DFT results

compound  space group  case  method  remark  result  lab value
FrCuCl3  C2/c  -  HSE06  doubtful  theoretical largest spacing between adjacent energy levels near the Fermi level 2.769 eV  -
cubic cerium(IV) oxide  -  -  HSE06  -  theoretical largest spacing between adjacent energy levels near the Fermi level 3.604 eV; theoretical energy gap between occupied and unoccupied states 3.604 eV  band gap 3.2 eV (fluorite, single crystal, UV-visible absorption)
Ca2ZnN2  I4/mmm, #139  copper-on-zinc substitution, 1-in-5 replacement  PBE0  doubtful: the k-mesh, or the interpolation on it, may be too coarse  theoretical largest spacing between adjacent energy levels near the Fermi level 1.521 eV  undoped Ca2ZnN2 (crystalline Ca2ZnN2, I4/mmm): band gap 1.6 eV (powder)
Cu2GaAlS4  I-42m  Cl substituting for S, 1 in 16  DD-RSH-CAM  doubtful  theoretical largest spacing between adjacent energy levels near the Fermi level 1.317 eV; total spin moment per cell 0.500 μB; max. atomic spin moment m_s 0.182 μB  -
MgHg4Te5  Cm, #8  neutral tellurium monovacancy (site 2 of 5), supercell of 30 atoms  vdW-DF-C09  -  theoretical largest spacing between adjacent energy levels near the Fermi level 0.560 eV; theoretical energy gap between occupied and unoccupied states 0.560 eV  -
chalcopyrite silver aluminum disulfide  I-42d, #122  -  DD-RSH-CAM  -  theoretical largest spacing between adjacent energy levels near the Fermi level 3.795 eV; theoretical energy gap between occupied and unoccupied states 3.795 eV  band gap 3.13 eV (chalcopyrite)
CsSiTe3  Cc, #9  bismuth-on-tellurium substitution (site 2 of 6), 1-in-24 replacement  r2SCAN+D3(BJ)  -  theoretical largest spacing between adjacent energy levels near the Fermi level 0.609 eV; theoretical energy gap between occupied and unoccupied states 0.609 eV  -
Na3InCl6  R-3, #148  -  HSE06  -  theoretical largest spacing between adjacent energy levels near the Fermi level 5.140 eV; theoretical energy gap between occupied and unoccupied states 5.140 eV  -
Cd8Se3Te5  Cm  I substituting for Te (site 2 of 3), 1 in 10  HSE06  -  theoretical largest spacing between adjacent energy levels near the Fermi level 1.261 eV; theoretical energy gap between occupied and unoccupied states 0.000 eV  -
In6GaPAs6  R3m, #160  neutral oxygen interstitial defect, supercell of 42 atoms  N12-SX  -  theoretical largest spacing between adjacent energy levels near the Fermi level 0.434 eV; theoretical energy gap between occupied and unoccupied states 0.434 eV  -
Ga5AlP2As4  Pmm2, #25  -  r2SCAN+D3(BJ)-ATM  -  theoretical largest spacing between adjacent energy levels near the Fermi level 1.611 eV; theoretical energy gap between occupied and unoccupied states 1.611 eV  -
BaHfWN4  P21/m, #11  selenium-on-nitrogen substitution (site 1 of 3), 1-in-16 replacement  HSE06  -  theoretical largest spacing between adjacent energy levels near the Fermi level 1.200 eV; theoretical energy gap between occupied and unoccupied states 1.162 eV; total spin moment per cell 1 μB; max. atomic spin moment m_s 0.459 μB  -